First-principles data

SnGeSe$_2$ (Pmc2$_1$), ε$_{biax}$ = +1% in the (001) plane
functional: rev-vdW-DF2
average volume per atom: 26 Å^3/atom

Ba$_2$OI$_2$ (Ibam)
functional: DFT (PBE)
average volume per atom: 37 Å^3/atom

CrY$_2$N$_2$O$_2$ (P-6m2), under 2.5 GPa
functional: MACE-MPA-0 (machine-learned potential)
average volume per atom: 13 Å^3/atom

Ta3C2Si (P63/mmc)
functional: r2SCAN meta-GGA
average volume per atom: 13 Å^3/atom

AlY$_3$O$_6$ (Cm)
functional: DFT (PBE)
average volume per atom: 15 Å^3/atom

WNbSe$_4$ (C2/m), ε$_{biax}$ = +1% in the (100) plane
functional: PBE+D3(BJ)
average volume per atom: 21 Å^3/atom

B2 PdCu (Pm-3m)
functional: MACE-MPA-0 (machine-learned potential)
average volume per atom: 14 Å^3/atom
observed: volume 13.34 Å³/atom (diffraction)

Sn$_8$NiSb (C222)
functional: DFT (PBEsol)
average volume per atom: 25 Å^3/atom

BaGe (Cmcm), +1% [100] uniaxial strain
functional: DFT (PBE)
average volume per atom: 34 Å^3/atom
observed: unstrained BaGe (Cmcm): volume 32.45 Å³/atom (diffraction)

Fe$_4$HfSc (F-43m), ε$_{biax}$ = +1.5% in the (110) plane
functional: PET-OMat-S (machine-learned potential)
average volume per atom: 14 Å^3/atom

HfSnO$_4$ (Pnc2)
functional: LAK
average volume per atom: 12 Å^3/atom

NiCoGeSi (Pmm2), -2.25% [100] uniaxial strain
functional: SevenNet-l3i5 (machine-learned potential)
average volume per atom: 12 Å^3/atom

bcc Fe
functional: rSCAN
average volume per atom: 12 Å^3/atom
observed: volume 11.76 Å³/atom (298 K, diffraction)

RuNi2Si6 (Immm)
functional: DFT (PBEsol)
average volume per atom: 14 Å^3/atom

zinc-blende GaSb (F-43m), -1.6% uniaxial strain along [001]
functional: DFT-LDA
average volume per atom: 28 Å^3/atom

TiSTe (P-3m1)
functional: PBE+D3(BJ)
average volume per atom: 22 Å^3/atom

La2FeAlO6 (P4/mmm)
functional: PET-OMat-S (machine-learned potential)
average volume per atom: 11 Å^3/atom

NbTi3Si2Ge2 (Pmmm), at 5 GPa
functional: DFT (PBE)
average volume per atom: 15 Å^3/atom

half-Heusler PtTiGe, ε$_{biax}$ = -0.8% in the (001) plane
functional: DFT (PBEsol)
average volume per atom: 17 Å^3/atom

In4AlGaAs4Sb2 (P3m1, trigonal), -0.8% uniaxial strain along [1-100]
functional: DFT (PBEsol)
average volume per atom: 28 Å^3/atom

Hf$_2$SiN$_4$ (Fd-3m), ε$_{biax}$ = +1% in the (111) plane
functional: PET-MAD-S 1.6 (machine-learned potential)
average volume per atom: 12 Å^3/atom

h-MgO
functional: SevenNet-l3i5 (machine-learned potential)
average volume per atom: 11 Å^3/atom
observed: MgO (Fm-3m): volume 9.28 Å³/atom (77 K, diffraction)

NiSi (F-43m), under 12 GPa
functional: MS2
average volume per atom: 15 Å^3/atom
observed: NiSi (Pnma) at ambient pressure: volume 12.10 Å³/atom (diffraction)

CdSnCs$_2$I$_6$ (P4/m), ε$_{biax}$ = +1.5% in the (100) plane
functional: DFT (PBE)
average volume per atom: 47 Å^3/atom